crystal; space group; case; experiment; method; remark; result
Bi3 S4 Se2 Y1; Pm; -; -; HSE06+D3(BJ); -; conduction-band effective mass 0.29 m₀
dolomite CaMgC2O6; R-3; +0.5% uniaxial strain along [0001]; unstrained CaMgC2O6 (R-3): volume = 10.65 Å³/atom (diffraction); PET-OMAD-S (machine-learned potential); -; V/N 10.7 Å³ per atom
Al2 Ga3 Sc1; P-3m1; on the lattice of YGa3Al2; -; HSE06; -; average DOS within approximately ±0.2 eV of the Fermi level 0.210 states/eV per atom
ordered Mg0.4Hg0.6Se0.6Te0.4; R3m; +3% biaxial strain in the (0001) plane, other dimensions held; -; GGA-PBEsol; without LO-TO splitting; highest-frequency Γ mode without LO–TO splitting 282 1/cm
B6 Fe1 Ti2; R-3m; -; -; PET-OMat-S (machine-learned potential); -; formation enthalpy -0.67 eV per atom
Al1 Ir1 Li1 Ta1; F-43m; -; -; vdW-DF3-opt1; -; calculated E_gap 0.40 eV
H3 Na2 Rb1; Immm; +0.75% uniaxial strain along [001]; -; PET-MAD-S 1.6 (machine-learned potential); -; V/N 18.0 Å³ per atom
PbBrI; R-3m; +2% biaxial strain in the (0001) plane; -; HSE06+D3; -; "calculated smallest direct gap 3.073 eV; energy relative to the unstrained structure 2.658 meV/atom; mean in-plane stress (negative in compression) 0.532 GPa"
Cu1 In3 La4; Pmm2; -1% uniaxial strain along [010]; -; r²SCAN+D3(BJ); -; V/N 30.4 Å³ per atom
ZnHg2S3; Cc; -; -; r²SCAN; -; lowest Γ-point phonon frequency excluding acoustic modes (imaginary reported as negative) 23.88 1/cm
Rb3AgI2; Immm; -; -; LAK; -; direction-averaged hole mass mh (harmonic mean) 1.878 m₀
Al1 Rh1; P4_2/mmc; -; -; optPBE-vdW; -; V/N 14.4 Å³ per atom